orthorhombic MgCdInBi (No. 47) was studied in mBEEF, where its formation enthalpy equals -0.04 eV atom⁻¹.
MgCu5 (P-62m) was studied in TM, where its formation enthalpy equals 0.00 eV atom⁻¹.
Within r2SCAN, orthorhombic Ti3MoC3N (No. 38) is found to have a volume of 10.0 A^3/atom.
Within PBEsol, tetragonal Sr2PbO4 (No. 139) is found to have an electron effective mass of 0.40 m_e.
cubic Mn3Ir (No. 221) was studied in r2SCAN, where its total magnetic moment per atom equals 3.12 μB per atom.
Within PBEsol, tetragonal CaPdAlSi2 (No. 119) (ε_biax = +3.6% in the (100) plane) is found to have a frequency of the lowest Γ-point optical mode (negative values denote imaginary frequencies) of 75.40 cm⁻¹.
AgIn2PSe2 (I-4m2) (+0.5% biaxial strain in the (001) plane) was studied in PET-MAD-S 1.6 (machine-learned potential), where its volume equals 27.3 A^3/atom.
orthorhombic SrTiSi2O7 (No. 63) was studied in r2SCAN, where its formation enthalpy equals -3.22 eV atom⁻¹.
B2 IrAl (ε_biax = +2.25% in the (110) plane) was studied in WC, where its frequency of the lowest Γ-point optical mode (negative values denote imaginary frequencies) equals 236.7 cm⁻¹.
rhombohedral MgPb2Sn2Se5 (No. 160) was studied in r2SCAN (remark: without LO-TO splitting), where its highest Γ-point phonon frequency equals 232 cm⁻¹.
wurtzite MgSe (under uniaxial strain of +1.5% in the [1-100] direction) was studied in HSE06, where its theoretical minimum direct band gap equals 3.582 eV, its strain energy equals 0.905 meV per atom and its uniaxial stress (+ tensile, − compressive) equals 0.734 GPa. In the lab, unstrained MgSe (zinc blende, F-43m) shows a band gap of 4.05 eV (300 K).
Ti2Fe3P2 (R3m) (on the lattice of Ti2Ru3P2) was studied in r2SCAN, where its theoretical minimum direct band gap equals 0.931 eV.
Within rVV10, monoclinic MgCd2Cl6 (No. 12) is found to have a formation enthalpy of -1.55 eV atom⁻¹.
Within r2SCAN, monoclinic FrBrCl (No. 12) (under an applied pressure of 2 GPa) is found to have a maximum first-shell Cl–neighbour separation r_max of 2.787 Å and a relative volume change of -13.29 %.
tetragonal ordered AgGa0.5Al0.5O2 (No. 82) was studied in HSE06, where its theoretical bandgap energy equals 2.00 eV.
Within MGGAC, cubic RbBaSb (No. 216) (remark: doubtful) is found to have a directionally averaged hole effective mass (harmonic mean) of 1.319 m_e.
Within PBEsol, ilmenite CdSnO3 (No. 148) (under uniaxial strain of -0.75% in the [11-20] direction) (remark: doubtful) is found to have a direction-averaged optical dielectric constant of 4.982 and a zero-frequency electronic refractive index (directional average) of 2.232.
Within r2SCANh, K2GaF5 (P4/mmm) is found to have a volume of 16.8 A^3/atom.
rhombohedral H3SBr (No. 160) (under uniaxial strain of +1.5% in the [1-100] direction) was studied in HSE06+D3, where its average Poisson strain equals -0.755 %.
Within GFN1-xTB (tight binding), tetragonal Cu2ZnI4 (No. 121) is found to have a directionally averaged hole effective mass (harmonic mean) of 1.028 m_e, a G_H of 11.78 GPa, an isotropic Young's modulus in the Voigt–Reuss–Hill (VRH) scheme of 29.48 GPa, a single-crystal elastic constant C11 of 28.62 GPa and a single-crystal elastic constant C12 of 14.83 GPa.
tetragonal LaTaO4 (No. 88) (ε_biax = +1.2% in the (001) plane) was studied in r2SCANh+SOC, where its volume equals 14.3 A^3/atom. Experiment gives unstrained LaTaO4 (Cmc21) a volume of 13.70 Å³/atom (diffraction).
Within vdW-DF-C09, tetragonal La2PdSn (No. 123) is found to have an electronic DOS in a window of about ±0.4 eV centered on the Fermi energy of 0.874 states/eV per atom.
tetragonal HgTl2ClF (No. 119) was studied in PBEsol, where its maximum zone-centre vibrational frequency of the computational cell equals 206.5 cm⁻¹.
orthorhombic Al2GeO5 (No. 63) was studied in DSH, where its theoretical bandgap energy equals 7.92 eV.
orthorhombic MgTaPt2 (No. 25) was studied in r2SCAN-L, where its formation enthalpy equals -0.69 eV atom⁻¹.
Within r2SCAN+D3(BJ), cubic NaLi3HfS4 (No. 215) is found to have a static relative permittivity of 5.6.
rhombohedral Si2Te3 (No. 166) was studied in r2SCAN, where its electronic DOS in a window of about ±0.2 eV centered on the Fermi energy equals 0.440 states/eV per atom.
Within r2SCAN, BeZn4S3Se2 (R3m) is found to have a directionally averaged hole effective mass (harmonic mean) of 0.431 m_e.
Within HSE12s, trigonal Ta2ZrSi3C6 (No. 156) is found to have a volume of 12.5 A^3/atom.
triclinic KYIn2I5Cl (No. 1) was studied in HSE06, where its maximum zone-centre vibrational frequency of the computational cell equals 247.4 cm⁻¹ and its enthalpy of mixing ΔH_mix from the R3 end members KYIn2Cl6 and KYIn2I6 equals 0.212 meV per atom.
orthorhombic Sb2Te2Se (No. 71) was studied in PBEsol (remark: without LO-TO splitting), where its highest Γ-point phonon frequency equals 152 cm⁻¹. In experiments on Sb2Te2Se (rhombohedral tetradymite-type, R-3m), the highest zone-centre phonon is 168 cm⁻¹ (300 K, polarised micro-Raman).
monoclinic ordered Sn0.5Si0.125Ge0.375 (No. 8) (under uniaxial strain of +1% in the [001] direction) was studied in PBEsol+D3(BJ), where its volume equals 28.0 A^3/atom.